Simulation summary

B1 common salt(110), slab thickness = 14.1 Å / PBE / calculated lowest direct band-gap energy E_dir: 4.311 eV [observed: bulk NaCl (Fm-3m): optical gap 7.9 eV (lowest absorption peak)]
ZnHg2Te3, slab model of the (010) surface, slab thickness ca. 13 Å, Miller indices {110} referred to the underlying cubic lattice / HSE06@PBE / calculated lowest direct band-gap energy E_dir: 1.417 eV
Ge2Si(100) in C2/m, slab thickness 18.0 Å, H-passivated / GLLB-SC / calculated lowest direct band-gap energy E_dir: 1.329 eV
W2CrMoO12 in Cm / vdW-DF-C09 / calculated lowest direct band-gap energy E_dir: 1.175 eV
YTaO4 in P21, (100) surface, 5.1 Å film / HSE06@PBE / calculated lowest direct band-gap energy E_dir: 4.821 eV [observed: bulk YTaO4 (C2/c): optical gap 5.0 eV (single crystal, absorption edge from Tauc plots of polarized transmittance)]
ZnYAsO(100) in P4/nmm, slab thickness = 4.0 Å / PBE / calculated lowest direct band-gap energy E_dir: 1.008 eV [observed: bulk ZnYAsO (P4/nmm): band gap 1.9 eV (optical)]
Pb6SeTe5 in P-3m1 / r2SCAN / calculated lowest direct band-gap energy E_dir: 0.988 eV
As4S3Se3 in Cm, sheet, 2 layers / PBE+D3(BJ) / calculated lowest direct band-gap energy E_dir: 0.865 eV